Calculated properties

CdS (space group P63/mmc) / r2SCAN+rVV10 / formation energy from the elements -0.66 eV atom⁻¹; vs experimental value: CdS (hexagonal, P63mc): formation enthalpy -149.4 kJ/mol (298 K)
MgSc2O4 (space group Cmcm) / r2SCAN meta-GGA / net magnetization 0.00 μB per atom
TlAg16Ga7B8O32 (space group I-4) / r2SCANh / calculated electronic band gap 0.54 eV
CaNiP2O7 (space group P-1) / r2SCAN+U / mean atomic volume 11.3 Å³ per atom; vs experimental value: volume 11.32 Å³/atom (diffraction)
TaNbSn (space group P4/nmm), (001) slab / r2SCAN meta-GGA / work function φ 4.43 eV
Sr2YW2N6 (space group I4/mmm) / r2SCAN meta-GGA / mean atomic volume 14.1 Å³ per atom
W17FeSi36 (space group P4/mmm) / HSE06 hybrid DFT / calculated electronic band gap 0.00 eV
CsTa13GaBi4 (space group P2/m) / r2SCAN meta-GGA / net magnetization 0.00 μB per atom
Ag2Cd7S8 (space group I-4m2) / r2SCAN+rVV10 / net magnetization 0.00 μB per atom
TaCu3Po4 (space group P-43m) / r2SCAN+rVV10 / mean atomic volume 27.4 Å³ per atom
Ge4Ir4O5 (space group P-1) / r2SCAN meta-GGA (remark: the magnetic order is undecided) / maximum local magnetic moment 0.32 Bohr magnetons / J_s 0.03 T / absolute spin polarisation at the Fermi level 23 % / energetic preference for ferromagnetism over the lowest-lying alternative ordering 0.0 meV per magnetic atom
MgMn2O3 (space group P-3m1), (01-12) slab / r2SCAN+U / γ_surf 0.87 J/m2
YRh2P2 (space group I4/mmm), point defect H_i / r2SCAN meta-GGA / single-atom hydrogen binding energy in the host -1.30 eV / effective volume of one added hydrogen atom 4.3 Å^3 / total magnetic moment of the cell with one extra H atom relative to the pristine cell 0.00 Bohr magnetons
Cu3VO4 (space group I-42m), compare: mixture / PBEsol against the same mixture relaxed again / PBEsol decomposition energy ΔE_decomp (compound minus competing-phase mixture) 39 meV atom⁻¹
NiPb (space group P4/nmm) / r2SCAN meta-GGA / crystallographic density D_x 10.63 g/cm³ / energy relative to the most stable decomposition products 47 meV atom⁻¹ / atomisation energy per atom 3.69 eV atom⁻¹ / DOS(E_F) 0.84 per eV per atom
Zn7Be24GeTe32 (space group P-42m), (110) slab / r2SCAN meta-GGA / γ_surf 0.34 J/m2